trigonal Hg$_{2}$Zn$_{2}$S$_{3}$Se (space group P3m1, #156) was studied in LDA, where its average volume per atom equals 22.3 A^3/atom.
Within rSCAN, hexagonal Ag$_{3}$Ni$_{2}$In (space group P-6m2, #187) is found to have a theoretical E$_{gap}$ of 0.00 eV.
WNb3 (space group Pmma) was studied in PBEsol, where its B$_{0}$ equals 212 GPa.
hexagonal CsLuS$_{2}$ (space group P6$_{3}$/mmc, #194) (+3% biaxial strain in the (0001) plane) was studied in PBEsol, where its strain component in the direction normal to (0001) equals -1.643 %.
rhombohedral ordered AlP$_{0.5}$As$_{0.5}$ (space group R3m, #160) (+2.4% biaxial strain in the (0001) plane) was studied in PBEsol, where its average volume per atom equals 22.4 A^3/atom.
orthorhombic Fe$_{3}$Co$_{5}$ (space group Pmm2, #25) (+1.5% uniaxial strain along [001]) was studied in PBE, where its average volume per atom equals 11.5 A^3/atom.
Within PBE, Cs2PbZnBr6 (space group P4/mmm) is found to have an orientationally averaged effective hole mass (harmonic average) of 0.219 m_e.
Within GW (G0W0@PBE), orthorhombic ordered Hf$_{0.5}$Zr$_{0.5}$O$_{2}$ (space group Pmmn, #59) (+1% uniaxial strain along [010]) is found to have a theoretical direct band gap of 5.735 eV.
monoclinic SbGaNAs (space group Pm, #6) was studied in PBEsol, where its N(E) within ~0.4 eV of E$_{F}$ equals 0.221 states/eV per atom.
Within PET-OMAD-S (machine-learned potential), HfSi (space group Cmmm) is found to have an average volume per atom of 17.2 A^3/atom. Measurements on HfSi (Pnma) find a volume of 16.97 Å³/atom (diffraction).
Within PBEsol, cubic FeNi$_{2}$ (space group Fd-3m, #227) (remark: doubtful: it includes the strain energy of another functional's geometry) is found to have a total energy with respect to the Cmmm structure of 194.5 meV atom⁻¹.
B2 RuAl (+2.4% uniaxial strain along [110]) was studied in BLYP, where its N(E) within ~0.2 eV of E$_{F}$ equals 0.850 states/eV per atom, its Fermi-surface average of v$_{F}$ equals 5.174 10⁵ m/s, its energy relative to the unstrained structure equals 5.809 meV atom⁻¹ and its σ$_{uniaxial}$ (tensile > 0) equals 5.491 GPa.
Within PBEsol, rhombohedral In$_{2}$GaAlSb$_{4}$ (space group R3m, #160) (+1% biaxial strain in the (0001) plane) is found to have a unit cell dimension a of 4.525 Å, a c-axis length of 43.59 Å, a theoretical density of 5.242 g cm⁻³, a mean nearest-neighbour distance of 2.710 Å, a shortest In nearest-neighbour distance of 2.794 Å and a longest In–neighbour distance in the first coordination sphere of 2.826 Å.
Within PBE, a 2D sheet of Ge$_{2}$Sb$_{2}$S$_{5}$ is found to have a CBM depth below vacuum of 4.92 eV.
trigonal ordered ZnS$_{0.625}$Se$_{0.375}$ (space group P3m1, #156) (+2% biaxial strain in the (0001) plane) was studied in GLLB-SC, where its theoretical E$_{gap}$ equals 2.60 eV.
Within SevenNet-l3i5 (machine-learned potential), orthorhombic MgCdSn$_{2}$Se$_{4}$ (space group Cmmm, #65) is found to have an average volume per atom of 25.0 A^3/atom.
Within PET-OMat-S (machine-learned potential), cubic PtBi (space group Pm-3m, #221) is found to have a B$_{0}$ of 108 GPa.
Within PBE, trigonal V$_{2}$HfCN$_{2}$ (space group P3m1, #156) is found to have an E$_{f}$ of -1.00 eV atom⁻¹.
trigonal Pb$_{6}$SeTe$_{5}$ (space group P-3m1, #164) (+2% uniaxial strain along [11-20]) was studied in SevenNet-l3i5 (machine-learned potential), where its energy relative to the unstrained structure equals 1.712 meV atom⁻¹ and its σ$_{uniaxial}$ (tensile > 0) equals 0.798 GPa.
GeTeO4 (space group Cmmm) (at 20 GPa) was studied in PBE, where its theoretical direct band gap equals 1.852 eV.
cubic SrSnO$_{3}$ (space group Pm-3m, #221) was studied in r²SCAN, where its Poisson's ratio from the Hill-averaged bulk and shear moduli equals 0.246, its longitudinal sound velocity v$_{l}$ (polycrystalline) equals 6.952 km/s, its transverse acoustic velocity v$_{T}$ in polycrystalline form equals 4.036 km/s and its θ$_{D}$ from elastic constants equals 560.6 K.
3C-SiC (space group F-43m) (-1% biaxial strain in the (001) plane) was studied in MS2, where its energy relative to the unstrained structure equals 3.634 meV atom⁻¹ and its average in-plane stress (tensile positive) equals -4.722 GPa.
Within PBEsol, Ni2AuSn (space group Fm-3m) is found to have an E$_{f}$ of -0.17 eV atom⁻¹.
Within SevenNet-l3i5 (machine-learned potential), AuGaTe2 (space group P4/mmm) (P4/mmm order with 50% unlike pairs) is found to have an average volume per atom of 25.2 A^3/atom.